Calculated properties

Within PBE+D3(BJ), Zn$_{3}$Sn$_{5}$O$_{8}$ (space group P4mm) is found to have a formation energy of -1.20 eV/atom. Within r²SCAN, MnSiO$_{3}$ (space group R-3) is found to have a density of 4.599 g/cm³, a mean distance to the nearest neighbour of 1.831 Å, a lattice constant a of 4.781 Å, a lattice constant c of 14.34 Å and a mean distance from the Si site to its 6 nearest neighbours of 1.797 Å. When MnSiO3 (P-1) is measured, the density is 3.58 g/cm³. Within PBE+D3(BJ), InAlN$_{2}$ (space group P3m1) (under an applied pressure of 20 GPa) is found to have a volume of 11.7 Å³/atom. InGa$_{2}$AlO$_{6}$ (space group Cm) ((001) plane strained biaxially by +1.6%) was studied in GGA-PBEsol, where its energy relative to the unstrained cell equals 5.056 meV/atom and its mean in-plane stress, positive in tension equals 4.761 GPa. Within GGA-PBEsol, TiAl (space group I4$_{1}$/amd) is found to have a density of states within about 0.2 eV of the Fermi level of 0.559 states/eV per atom and a mean Fermi velocity of 3.075 10⁵ m/s. Within r²SCAN, ZnAl$_{2}$O$_{4}$ spinel (space group Fd-3m) (+2.4% biaxial strain in (001), no Poisson relaxation) is found to have a mean electron effective mass of 0.35 m_e. A sheet of GeSb2Se4 was studied in optB86b-vdW (remark: doubtful), where its ionization energy equals 5.01 eV. Within r²SCAN, CoPd$_{3}$ (space group P4/mmm) (under an applied pressure of 16 GPa) is found to have a net magnetic moment of 0.74 μB/atom. Measurements on CoPd3 (phase not stated) at ambient pressure find a saturation moment per atom of 0.84 μB. cubic BaZrO3 (space group Pm-3m) (-2% uniaxial strain along [111]) was studied in GGA-PBEsol, where its lattice constant a equals 4.171 Å, its density equals 6.333 g/cm³, its mean distance to the nearest neighbour equals 2.253 Å, its shortest distance from Ba to its first shell of neighbours equals 2.924 Å, its longest distance from Ba to its first shell of neighbours equals 2.974 Å and its mean transverse strain equals 0.557 %. As measured, unstrained BaZrO3 (cubic perovskite, Pm-3m) has a = 4.193 Å. As measured, unstrained BaZrO3 (cubic, Pm-3m) has a density of 6.26 g/cm³ (theoretical (X-ray) density). elpasolite Cs$_{2}$NaLaCl$_{6}$ (space group Fm-3m) was studied in GGA-PBEsol (remark: without LO-TO splitting), where its highest zone-center phonon frequency equals 278 cm-1. bcc Ta was studied in r²SCAN, where its volume equals 18.1 Å³/atom. As measured, it has a volume of 18.06 Å³/atom (diffraction). Within GGA-PBEsol, LaNi$_{2}$Si$_{3}$ (space group P6/mmm) is found to have a volume of 14.8 Å³/atom. Within GFN1-xTB (tight binding), Ge$_{3}$Si (space group P3m1) ((0001) plane strained biaxially by +1.2%) is found to have a lowest optical phonon at the zone centre (negative if imaginary) of 45.86 cm⁻¹. Within optB86b-vdW, Cd$_{6}$SSe$_{3}$Te$_{2}$ (space group C2/m) (remark: doubtful: it includes the strain energy of another functional's geometry) is found to have a formation energy of -0.42 eV/atom. CeIrSi3 (space group I4mm) was studied in GGA-PBE, where its largest spin moment on one atom equals 0.420 μB. WMoSe$_{4}$ (space group P-6m2) (+2.4% biaxial strain in (0001), no Poisson relaxation) was studied in PET-OMAD-S+D3(BJ) (machine-learned potential), where its energy relative to the unstrained cell equals 16.77 meV/atom and its mean in-plane stress, positive in tension equals 5.663 GPa. Within GGA-PBE, LaMn6Ge4P2 (space group Cmcm) is found to have a largest spin moment on one atom of 2.160 μB. Within HSE03, a 2D sheet of HfZrP$_{2}$ICl is found to have an electron affinity of 4.30 eV. Within GGA-PBE, MoReS$_{2}$Se$_{2}$ (space group P-6m2) is found to have a net magnetic moment of 0.09 μB/atom. Within r²SCAN, ScIn$_{3}$O$_{6}$ (space group Cm) (remark: doubtful: two programs disagree under PBEsol) is found to have a hole mass (harmonic mean over directions) of 2.072 m_e. Within GGA-PBE, Sr2SBr2 (space group Ibam) (remark: doubtful) is found to have a hole mass (harmonic mean over directions) of 2.250 m_e. WReS$_{4}$ (space group P-6m2) was studied in rSCAN, where its density of states within about 0.2 eV of the Fermi level equals 0.382 states/eV per atom, its spin polarisation near the Fermi level equals 70.84 % and its largest spin moment on one atom equals 0.712 μB. Sc$_{2}$PbS$_{4}$ (space group Pnma) ((001) plane strained biaxially by +2.4%) was studied in GGA-PBEsol, where its longest distance from S to its first shell of neighbours equals 2.666 Å and its strain normal to the (001) plane equals -1.977 %. Be$_{4}$ReGa (space group F-43m) (+3% axial strain in the [111] direction) was studied in GGA-PBEsol, where its volume equals 9.8 Å³/atom.